First-principles data

[GGA-PBEsol] Ba5Sb2OTe in P4/mmm: frequency of the lowest Γ-point optical mode (negative values denote imaginary frequencies) = -60.86 cm^-1
[vdW-DF] ordered Cd0.8Mg0.2Se0.4Te0.6 in R3m: formation energy per atom = -0.6 eV/atom
[SevenNet-0 (machine-learned potential)] NaBiHf2O6 in R3 (remark: without LO-TO splitting): ω_max(Γ) = 759 cm^-1
[GGA-PBEsol] Na2HgSiSe4 in I-42m: formation energy per atom = -0.6 eV/atom
[TPSS] IrRhIn2 in Fm-3m: V/N = 17 Å^3/atom
[SevenNet-l3i5 (machine-learned potential)] LuYO3 in P2/m: θD^el = 321.2 K
[GGA-PBEsol] ordered ScTe0.5Se0.5 in P-6m2: θD^el = 335.1 K
[MS0] C4F12P2 in P-1 (remark: doubtful): average electron effective mass = 3.89 m_e
[r2SCAN+rVV10] Tl2BaSn2Te4 in C2/m, -1.5% uniaxial strain along [010]: calculated energy band gap = 0.4 eV
[DFT-LDA] CaAgTeCl in R-3m: bulk modulus B0 = 58 GPa
[r²SCAN] EuGe2-type barium disilicide, at 0.5 GPa: c13 = 30.36 GPa, c33 = 87.12 GPa, c44 = 52.63 GPa, Poisson's ratio (Voigt–Reuss–Hill average) = 0.206, speed of sound (longitudinal, polycrystalline) = 5.175 km/s, vt (polycrystal) = 3.150 km/s; vs experiment: BaSi2 (Pnma) at ambient pressure: longitudinal speed of sound 4.1 km/s (measured sound velocity)
[r2SCAN+SOC] Zn2Hg4Se5Te in P3m1, (10-10) in-plane biaxial strain of +2%: calculated energy band gap = 0.0 eV
[r²SCAN] MnFe2Co3 in P4/mmm, (110) in-plane biaxial strain of -2.4%: density of electronic states g(E) within roughly 0.2 eV on either side of the Fermi level = 0.174 states/eV per atom, degree of spin polarisation around EF = 64.76 %, highest spin moment of any atom = 3.314 μ_B, elastic strain energy = 19.77 meV/atom, average in-plane stress (tensile positive) = -12.08 GPa
[r2SCAN+D3(BJ)] Sr3Bi2Se6 in R-3m, under uniaxial strain of -1% in the [1-100] direction: unit-cell parameter c = 61.64 Å, density = 5.886 g/cm3, ⟨dNN⟩ = 2.998 Å, shortest Sr–X distance (X in the first shell) = 3.071 Å, distance from Sr to its farthest first-shell neighbor = 3.085 Å, average transverse strain = 0.307 %
[PET-OMat-S (machine-learned potential)] HfSc3Pd2Au6 in I4mm: V/N = 18 Å^3/atom
[r²SCAN] Ni5Al in Cmmm, under uniaxial strain of -4.5% in the [001] direction: frequency of the lowest Γ-point optical mode (negative values denote imaginary frequencies) = 167.8 cm^-1
[r²SCAN] ordered Ga0.25Al0.25In0.5As0.5P0.25Sb0.25 in Pm: formation energy per atom = -0.4 eV/atom
[HSE] ordered PtCd0.5Zn0.5 in P4/mmm: calculated energy band gap = 0.0 eV
[HISS] CdSnO3 (cadmium metastannate) in Cmcm, at the lattice parameters of SrSnO3: calculated lowest direct bandgap = 2.985 eV; vs experiment: unstrained CdSnO3 (Pnma): optical gap 3.0 eV (at an unstated temperature)
[r²SCAN] Cd4Zn2Se2Te3S in P1, +1% biaxial strain in the (100) plane: elastic strain energy = 1.651 meV/atom, average in-plane stress (tensile positive) = 0.899 GPa
[PET-OMat-S (machine-learned potential)] BaCu2Ni in R3m: c44 = 10.02 GPa, Poisson's ratio (Voigt–Reuss–Hill average) = 0.324
[HSE] BaMg3S4 in P63/mmc: calculated lowest direct bandgap = 3.030 eV
[rVV10] ordered MoSe0.25Te1.75 in Cm: formation energy per atom = -0.2 eV/atom
[r²SCAN] monoclinic aluminium niobate in C2/m, under uniaxial strain of +3% in the [010] direction: elastic strain energy = 8.893 meV/atom, σ_uniaxial (tensile > 0) = 7.977 GPa